DFT results

Al2 Ta1 (P4/mmm, No. 123) by DFT (PBEsol) => density of states within about 0.4 eV of the Fermi energy 0.636 states/eV per atom, ω$_{max}$(Γ) of the simulation cell 355.3 cm^-1
Bi1 Se4 Tl2 Y1 (P2/m, No. 10) by SevenNet-0 (machine-learned potential) => cell volume per atom 30 Å^3/atom
PbO2 (I41/amd) by r²SCAN+D3(BJ) => cell volume per atom 16 Å^3/atom; vs observed: PbO2 (P42/mnm): volume = 13.88 Å³/atom (diffraction)
In2 Li1 Ru1 (Fm$\bar{3}$m, No. 225) by DFT (PBEsol) => room-temperature resistivity 10 micro-ohm cm
Pt1 S2 Se2 Zr1 (Pm, No. 6) by r²SCAN+D3(BJ) => cell volume per atom 22 Å^3/atom
CaBi2SnO6 (R3), at 6 GPa by HSE06+BSE => n(589 nm) with excitonic effects 2.578
4H-SnS$_{2}$ (P6$_{3}$mc, No. 186), ε$_{biax}$ = +1% in the (0001) plane by rev-vdW-DF2 => lowest optical phonon frequency at Γ (imaginary shown as negative) 29.12 cm^-1, κ$_{l}$,avg (300 K) 8.023 W/m-K, 300 K lattice thermal conductivity (LTC) transverse to the c axis 11.09 W/m-K, c-axis lattice thermal conductivity at 300 K 1.895 W/m-K, average κ$_{L}$ at 300 K (isotopically pure) 8.166 W/m-K; vs observed: SnS2 (P-3m1): thermal conductivity = 3.45 W/(m K) (nanostructure, 16 nm, in the basal plane, 295 K, microfabricated thermoelectric measurement platform)
MgTiAu2Si2 (P-6m2) by DFT (LDA) => computed band gap 0.0 eV
CsAlSbH (R3m) by DFT (PBEsol) => lowest optical phonon frequency at Γ (imaginary shown as negative) 64.11 cm^-1, average high-frequency dielectric constant 7.210, direction-averaged n(0) 2.685
Mn1 O1 Zr3 (Pm$\bar{3}$m, No. 221), -2% [110] uniaxial strain by DFT (PBEsol) => net spin moment 0.5 μ_B/atom
RuAu3 (P-6m2) by hybrid DFT (HSE06) => net spin moment 0.5 μ_B/atom
B4 Hf1 Zr3 (Cm, No. 8) by r²SCAN+SOC => density of states within about 0.4 eV of the Fermi energy 0.582 states/eV per atom